Calculated properties

| compound | symmetry | system | theory | remark | result | measured |
|---|---|---|---|---|---|---|
| LaTaSi<sub>3</sub> | - | (11-20) slab, about 9 Å thick (on the ordered crystal's own axes) | PBEsol | - | mean density of states in a window of roughly ±0.2 eV centred on E<sub>F</sub> 0.710 states/eV per atom | - |
| ordered In<sub>0.5</sub>Ga<sub>0.5</sub>Te | I4/mcm, #140 | - | HSE06 | doubtful: it includes the strain energy of another functional's geometry | ΔE<sub>f</sub> -0.36 eV per atom | - |
| Hf<sub>2</sub>Mo<sub>2</sub>C<sub>3</sub>Si | P3m1, #156 | - | WC | - | mean density of states in a window of roughly ±0.4 eV centred on E<sub>F</sub> 0.433 states/eV per atom | - |
| Ti<sub>2</sub>Mo<sub>6</sub>Al (001) | C2/m, #12 | 9.6 Å film | r2SCAN | - | mean density of states in a window of roughly ±0.2 eV centred on E<sub>F</sub> 0.780 states/eV per atom | - |
| BaSi2-type BaGe<sub>2</sub> | - | Sn-for-Ge substitution (site 3 of 3), 1 in 32 | DSH | - | computed largest energy gap near the Fermi level 1.069 eV; computed energy gap between occupied and unoccupied states 1.069 eV | undoped BaGe2 (orthorhombic, Pnma): band gap 1.0 eV |
| Sc<sub>6</sub>N<sub>5</sub> (110) | C2/m, #12 | 9.1 Å film | PBEsol | - | work function Φ 2.85 eV | - |
| SiGe<sub>2</sub>N<sub>4</sub> | P2<sub>1</sub>/m, #11 | - | SCAN | - | computed bandgap energy 3.31 eV | - |
| Hf<sub>2</sub>TiSe<sub>2</sub>Te<sub>4</sub> | - | As-for-Te substitution (next to 3 Hf) in a sheet, 1 in 12 | r2SCAN | - | unit-cell parameter a 3.814 angstrom; unit-cell edge length b 20.00 angstrom; out-of-plane distance between the outermost atoms 3.676 angstrom; average bond length at the dopant site (3 nearest neighbors) 2.616 angstrom; ΔA<sub>atom</sub>/A<sub>atom</sub> -1.338 % | - |
| Mg<sub>2</sub>Pt (101) | I4/mcm, #140 | 18.9 Å film | PBEsol | - | specific surface energy 1.25 J/m^2 | - |
| Sr<sub>2</sub>Mg<sub>6</sub>Sn<sub>3</sub> | P31m, #157 | neutral Mg on the Sn site, 33-atom cell | mBEEF | - | mean density of states in a window of roughly ±0.4 eV centred on E<sub>F</sub> 0.342 states/eV per atom | - |
| YScCu<sub>2</sub>O<sub>4</sub> | C2/m, #12 | - | MACE-MPA-0 (machine-learned potential) | - | cell volume per atom 14.5 Å3/atom | - |
| TiVO<sub>4</sub> (010) | P2<sub>1</sub>/m, #11 | 11.0 Å film | LDA+U | doubtful: it includes the strain energy of another functional's geometry | specific surface energy 0.70 J/m^2 | - |
| Cu<sub>2</sub>ZnSnS<sub>4</sub> | I-42m, #121 | - | ωB97X | - | cell volume per atom 20.4 Å3/atom | Cu2ZnSnS4 (I-4): volume 20.02 Å³/atom (293 K, diffraction) |
| Rh<sub>3</sub>Pt (100) | I4/mmm, #139 | 5.7 Å film | BEEF-vdW | doubtful: it includes the strain energy of another functional's geometry | specific surface energy 2.18 J/m^2 | - |
| La<sub>4</sub>PdNi (101) | P4/mcc, #124 | 9.5 Å film | r2SCAN | - | mean density of states in a window of roughly ±0.2 eV centred on E<sub>F</sub> 1.155 states/eV per atom | - |
| Ti3FeRh2 | P4/mmm | (110) surface, 4.1 Å film | HSE06 | - | computed bandgap energy 0.00 eV | - |
| TiCoSn | P6<sub>3</sub>/mmc, #194 | neutral Ti on the Co site, 36-atom cell, from the pure elements | AM05 | doubtful: it includes the strain energy of another functional's geometry | defect formation enthalpy ΔH<sub>f</sub> 0.32 eV | - |
| half-Heusler TaIrGe (110) | - | 8.4 Å film | SG4 | doubtful: it includes the strain energy of another functional's geometry | specific surface energy 2.68 J/m^2 | - |
| CaTeO<sub>4</sub> | P2/c, #13 | Mg-for-Ca substitution, 1 in 8 | r2SCAN | - | computed largest energy gap near the Fermi level 2.624 eV; computed energy gap between occupied and unoccupied states 2.624 eV | - |
| Al<sub>2</sub>GaP<sub>2</sub>As | Imm2, #44 | - | r2SCAN | - | computed bandgap energy 1.77 eV | - |
| Tl<sub>2</sub>ReCl<sub>6</sub> | Fm-3m, #225 | Te-for-Cl substitution, 1 in 24 | LDA | not the ground state; doubtful: the moment doesn't fit the electron count, so bands are partly filled on this k-mesh | total spin magnetic moment of the cell 10.79 μB; highest spin magnetic moment among all atomic sites 2.022 μB | - |
| cubic perovskite SrTiO<sub>3</sub> | - | neutral Ti on the Sr site, 40-atom cell | r²SCAN+D3(BJ)-ATM | doubtful: the cell's symmetry or starting geometry may have kept it from a lower structure | total spin magnetic moment of the cell 2 μB; highest spin magnetic moment among all atomic sites 1.668 μB | - |
| ZnSe | P4/nmm, #129 | - | DD-PBE0 | - | computed bandgap energy 2.75 eV | ZnSe (phase not stated): band gap 2.8 eV (77 K) |
| TaMoO<sub>4</sub> | I4<sub>1</sub>md, #109 | - | PBEsol | without LO-TO splitting | highest phonon wavenumber at q = 0 (without LO–TO splitting) 752 cm^-1 | - |
| V<sub>7</sub>Rh (100) | I4/mmm, #139 | 10.4 Å film | r²SCAN+SOC | doubtful: it includes the strain energy of another functional's geometry | specific surface energy 2.81 J/m^2 | - |
| MnPt<sub>2</sub>Se<sub>6</sub> | C2/m, #12 | - | rVV10 | - | cell volume per atom 22.9 Å3/atom | - |
| La<sub>2</sub>NiCu<sub>3</sub>Si<sub>4</sub> | P-4m2, #115 | Pt-for-Cu substitution (site 1 of 3), 1 in 9 | optB88-vdW | - | mean density of states in a window of roughly ±0.4 eV centred on E<sub>F</sub> 0.364 states/eV per atom | - |
| LaIrSiP | P4/nmm | neutral Si-on-Ir antisite, 32-atom cell, from the pure elements | r²SCAN-L | doubtful: it includes the strain energy of another functional's geometry | defect formation enthalpy ΔH<sub>f</sub> 2.49 eV | - |
| Si<sub>2</sub>GeO<sub>6</sub> | C2, #5 | - | r2SCAN | - | density ρ 3.204 g/cm^3; average distance from each atom to its closest neighbor 1.631 angstrom; unit-cell parameter a 8.649 angstrom; unit-cell edge length b 4.903 angstrom; c 5.495 angstrom; lattice parameter β (conventional cell) 90.57 degrees | - |
| Ga<sub>4</sub>As<sub>3</sub>N | Pm-3m, #221 | - | PET-OMat-S (machine-learned potential) | - | cell volume per atom 17.5 Å3/atom | - |
| BaNi3Zn2 | P6/mmm | - | r²SCAN+rVV10 | - | ΔE<sub>f</sub> -0.10 eV per atom | - |
| CaMgGa<sub>2</sub> | P4/mmm, #123 | Al-for-Mg substitution, 1 in 8 | r²SCAN+D3(BJ)-ATM | doubtful | energy of substitution 0.38 eV | - |